Calculated properties

Compound, Space group, Case, Method, Volume per atom [Å³/atom], expt.
antifluorite Li2S, Fm-3m, (001) plane strained biaxially by +2%, AM05, 16, unstrained Li2S (Fm-3m): volume 15.62 Å³/atom (diffraction)